Ni3CuAl2 (P3m1), +2.4% biaxial strain in the (11-20) plane by MS-PBEl -> density of electronic states g(E) within roughly 0.2 eV on either side of the Fermi level 0.740 states/eV per atom
Co4Pd3 (R-3m) by SevenNet-l3i5 (machine-learned potential) -> C44 54.94 GPa, isotropic Poisson ratio (VRH) 0.314, aggregate compressional wave velocity VP 4.866 km/s, S-wave velocity of the polycrystalline material 2.533 km/s, ΘD (elastic) 358.6 K
β-SrGeP2O8 by SOGGA11 (remark: doubtful) -> directionally averaged hole effective mass (harmonic mean) 2.241 mₑ
Ru2Te3 (R-3) by r2SCAN meta-GGA -> density of electronic states g(E) within roughly 0.2 eV on either side of the Fermi level 0.726 states/eV per atom
IrCo8 (I4/mmm) by SevenNet-0 (machine-learned potential) -> lowest optical-branch frequency at the BZ center (negative for an imaginary mode) 110.5 cm-1
In4MnPd5 (P4/mmm), on the lattice of Mg4MnPd5 by HSE06 hybrid DFT -> spin polarisation near the Fermi level -11.65 %, largest on-site spin moment 4.401 μ_B
ZnIrF6 (R-3) by HSE06 hybrid DFT -> total magnetic moment per atom 0.1 μB/atom
Cu5Si (P-62m) by MACE-MPA-0 (machine-learned potential) -> formation energy from the elements -0.1 eV per atom
TaNbPdSe6 (Cm), on the lattice of TaNbPdS6 by HSE06 hybrid DFT -> calculated Eg 0.0 eV
L12 Ni3Si by r2SCAN meta-GGA -> length of lattice vector a 3.465 Å, ρ 8.153 g/cc, average nearest-neighbour interatomic distance 2.450 Å, shortest bond length from Si to its first coordination sphere 2.450 Å, maximum distance from Si to its first-shell neighbors 2.450 Å [experiment: a = 3.507 Å (Cu3Au type), density = 7.905 g/cm³ (Cu3Au type)]
Cr3Pt5 (P4/mmm) by r2SCAN+rVV10 -> volume per atom 15 Å3/atom
ZnMgSe2 (Pmc2_1) by DFT-LDA -> calculated Eg (direct) 1.838 eV
NaBrF6 (R-3m) by DFT (PBEsol) -> lowest optical-branch frequency at the BZ center (negative for an imaginary mode) -111.8 cm-1, direction-averaged optical dielectric constant 2.318, static refractive index n(0) averaged over directions 1.522, birefringence Δn (ne − no) -0.016
Ti2FeAuCo2Al2 (P-4m2), +1.5% biaxial strain in the (001) plane by AM05 -> density of electronic states g(E) within roughly 0.4 eV on either side of the Fermi level 0.679 states/eV per atom, largest on-site spin moment 0.947 μ_B
PbZrO3 (R-3c) by r2SCAN meta-GGA -> volume per atom 14 Å3/atom [experiment: PbZrO3 (Pbam): volume = 14.25 Å³/atom (300 K, diffraction)]
Ni2AgCu2Al5 (C2/m) by BEEF-vdW -> density of electronic states g(E) within roughly 0.2 eV on either side of the Fermi level 0.283 states/eV per atom
In6N3PAs2 (P3m1), P3m1 order with 33% unlike pairs by r2SCAN-L -> density of electronic states g(E) within roughly 0.4 eV on either side of the Fermi level 0.129 states/eV per atom
Sn4Zn2S3Se3 (C2/m), at 6 GPa by r2SCAN meta-GGA -> volume per atom 21 Å3/atom
Ti3MoAl2 (P4/mmm) by r2SCAN meta-GGA -> length of lattice vector a 3.225 Å, lattice parameter c 9.275 Å, ρ 5.051 g/cc, average nearest-neighbour interatomic distance 2.739 Å, shortest bond length from Mo to its first coordination sphere 2.697 Å, maximum distance from Mo to its first-shell neighbors 3.225 Å
Cu2VCl6 (R3) by vdW-DF2 -> largest on-site spin moment 1.466 μ_B
V3Ag2 (I4/mmm) by PET-OMat-S (machine-learned potential) -> lowest optical-branch frequency at the BZ center (negative for an imaginary mode) 85.32 cm-1
Au5In2Sn2 (P-3m1), at 2 GPa by BEEF-vdW -> volume per atom 23 Å3/atom
Zr4CrCN4 (Imm2) by HSE06 hybrid DFT -> largest on-site spin moment 2.905 μ_B
Ti4Rh4Sb3As (P-43m) by HSE06 hybrid DFT -> conduction-band effective mass 0.59 mₑ
LaPdZn (Pnma), +2% uniaxial strain along [001], other dimensions held by BEEF-vdW -> density of electronic states g(E) within roughly 0.4 eV on either side of the Fermi level 0.687 states/eV per atom
BaBiSe2F (P4/nmm) by MS2 -> conduction-band effective mass 0.14 mₑ
WV2C (Cmcm) by SCAN -> density of electronic states g(E) within roughly 0.2 eV on either side of the Fermi level 0.442 states/eV per atom
B3 BeS by mBJ -> calculated Eg (direct) 6.772 eV
Zr5SnSi2 (I4/mcm) by r2SCAN meta-GGA -> formation energy from the elements -0.8 eV per atom
C2H2N6O4 (P2_1/c) by DFT-LDA (remark: doubtful) -> directionally averaged hole effective mass (harmonic mean) 7.462 mₑ
CsCrSb2S7 (C2), spins parallel by DFT (PBEsol) -> calculated Eg 0.5 eV
BaZnCd6 (P4/mmm), -1% biaxial strain in the (110) plane by r2SCAN meta-GGA -> perpendicular strain ε⊥ along the (110) normal 1.324 %